crystal	symmetry	case	theory	volume per atom [Å^3/atom]	observed
Ta2AlC MAX phase	P63/mmc	-	optB88-vdW	14.4	-
Se	R-3m	at 1.5 GPa	optB88-vdW	25.3	Se (P21/c) at ambient pressure: volume 29.25 Å³/atom (150 K, diffraction)